Calculated properties

- Ta2Ni4Al3Ga3 (space group I4/mmm), on the lattice of V2Ni4Al3Ga3: r2SCAN min. optical phonon freq. at Γ (imag. as negative) 99.71 cm-1
- tetragonal Cs<sub>2</sub>Sr<sub>2</sub>PBi (space group P4mm, No. 99): r2SCAN+D3(BJ) volume per atom 43.5 Å3/atom
- α′-Ga<sub>2</sub>S<sub>3</sub> (space group Cc, No. 9), uniaxially strained by -0.5% along [010]: M11 computed bandgap energy 7.83 eV; vs measured: unstrained Ga2S3 (Cc): band gap = 3.4 eV
- trigonal YAlN<sub>2</sub> (space group P3m1, No. 156): AM05 computed lowest direct bandgap 2.361 eV
- cubic TiCu<sub>3</sub>S<sub>4</sub> (space group P-43m, No. 215): LDA volume per atom 18.5 Å3/atom
- tetragonal Mo<sub>2</sub>VRh (space group P4/mmm, No. 123), using the Ta<sub>2</sub>VRh cell parameters: r2SCAN electronic density of states near the Fermi level (within about 0.2 eV) 1.112 states/eV per atom, mean Fermi velocity ⟨v<sub>F</sub>⟩ 2.918 10⁵ m/s, polarization-averaged intraband plasma energy 4.832 eV, ω<sub>p</sub> (basal plane) 4.919 eV, Drude plasma frequency for light polarized along c 4.653 eV, orientationally averaged ρλ figure of merit 8.379 10⁻¹⁶ Ω m²
- rhombohedral In<sub>2</sub>Ga<sub>2</sub>S<sub>3</sub>Se (space group R3m, No. 160), +2% equibiaxial strain in (0001), other strain components zero: rVV10 (remark: without LO-TO splitting) highest Γ-point phonon frequency 286 cm-1
- tetragonal Zr<sub>8</sub>LiPdAg<sub>2</sub> (space group I4/mmm, No. 139), under +3% shear between [100] and [001]: r2SCAN min. optical phonon freq. at Γ (imag. as negative) 20.87 cm-1
- Ru3Sn2Si (space group Cmmm): HSE06 min. optical phonon freq. at Γ (imag. as negative) -64.00 cm-1
- monoclinic NaSbTi<sub>2</sub>O<sub>6</sub> (space group C2/m, No. 12): MACE-MPA-0 (machine-learned potential) volume per atom 15.5 Å3/atom
- AgAlO2 (space group Pna21): SevenNet-0 (machine-learned potential) (remark: without LO-TO splitting) highest Γ-point phonon frequency 807 cm-1; vs measured: AgAlO2 (3-layer polytype, R-3m): highest zone-centre phonon = 711 cm⁻¹ (powder, Raman)
- tetragonal CaMnRhP<sub>2</sub> (space group I-4m2, No. 119), uniaxially strained by +1% along [100], zero transverse strain: HSE06 electronic density of states near the Fermi level (within about 0.2 eV) 0.258 states/eV per atom, total energy per atom referenced to zero strain 1.411 meV per atom, uniaxial stress (+ tensile, − compressive) 2.962 GPa
- AgAuS2 (space group C2/m), +2% uniaxial strain along [100]: LDA (VWN) electronic density of states near the Fermi level (within about 0.2 eV) 0.119 states/eV per atom
- YZn2Ga2 (space group I4/mmm), at 3 GPa: PBEsol electronic density of states near the Fermi level (within about 0.2 eV) 0.237 states/eV per atom
- rhombohedral AuBiS<sub>2</sub> (space group R-3m, No. 166), (0001) biaxial strain, ε = +1.5%: r2SCAN unit cell dimension a 4.282 Å, cell length c 22.03 Å, density 6.693 g/cc, average nearest-neighbor distance 2.413 Å, d<sub>min</sub>(Bi–first shell) 2.842 Å, maximum first-shell Bi–neighbour separation r<sub>max</sub> 2.842 Å
- tetragonal KNaMg<sub>2</sub>As<sub>2</sub> (space group P4mm, No. 99): PBEsol bulk modulus K 31 GPa
- rhombohedral SiSn (space group R-3m, No. 166): PBEsol computed bandgap energy 0.00 eV
- hexagonal Ba<sub>2</sub>AgAuAs<sub>2</sub> (space group P-6m2, No. 187): PET-OMat-S (machine-learned potential) G<sub>H</sub> 28.17 GPa, E<sub>VRH</sub> 70.83 GPa, elastic constant C<sub>11</sub> 105.3 GPa, elastic constant C<sub>12</sub> 36.69 GPa, elastic constant C<sub>13</sub> 25.96 GPa, elastic constant C<sub>33</sub> 65.14 GPa
- tetragonal SnGe<sub>13</sub> (space group I-4m2, No. 119): PET-OMat-S (machine-learned potential) volume per atom 24.8 Å3/atom
- tetragonal Ti<sub>3</sub>Cu<sub>4</sub> (space group I4/mmm, No. 139), (001) biaxial strain, ε = +1%: EAM (force field) min. optical phonon freq. at Γ (imag. as negative) 98.99 cm-1
- orthorhombic Sc<sub>3</sub>TaN<sub>4</sub> (space group Cmmm, No. 65): PBEsol volume per atom 10.8 Å3/atom
- W2Ge3 (space group I4/mmm): PET-OMat-S (machine-learned potential) elastic constant C<sub>44</sub> 38.80 GPa, Poisson's ratio (Voigt–Reuss–Hill average) 0.333, longitudinal sound velocity v<sub>l</sub> (polycrystalline) 4.554 km/s, polycrystalline transverse sound velocity 2.277 km/s, Debye temperature from elastic constants 305.2 K
- cubic TaRu<sub>2</sub>Al (space group Fm-3m, No. 225), using the TaCo<sub>2</sub>Al cell parameters: PBEsol computed bandgap energy 0.00 eV
- Ca2GeSi (space group Amm2): PBEsol Poisson's ratio (Voigt–Reuss–Hill average) 0.207, longitudinal sound velocity v<sub>l</sub> (polycrystalline) 5.759 km/s, polycrystalline transverse sound velocity 3.500 km/s, Debye temperature from elastic constants 402.0 K
- wurtzite-stannite Cu<sub>2</sub>CdSiSe<sub>4</sub>, uniaxially strained by +2% along [010]: HSE06 computed bandgap energy 1.58 eV
- trigonal Zr<sub>2</sub>Mo (space group P-3m1, No. 164): SevenNet-l3i5 (machine-learned potential) volume per atom 20.4 Å3/atom
- tetragonal MgGeAs<sub>2</sub> (space group I-42d, No. 122): PET-OMat-S+D3(BJ) (machine-learned potential) min. optical phonon freq. at Γ (imag. as negative) 62.52 cm-1
- monoclinic Ag<sub>3</sub>AlGa<sub>2</sub>O<sub>6</sub> (space group C2/m, No. 12): PBEsol bulk modulus K 161 GPa
- Cd3ZnTe4 (space group P-4m2): LDA volume per atom 31.4 Å3/atom
- Mg3WAs3 (space group Cmcm): LDA ΔE<sub>f</sub> -0.07 eV per atom
- Li2RaGeSe4 (space group I-42m): HISS computed bandgap energy 2.80 eV
- tetragonal IrNi<sub>2</sub>MgB (space group P4/mmm, No. 123), using the IrNi<sub>2</sub>InB cell parameters: vdW-DF-C09 net magnetic moment μ 0.00 μB/atom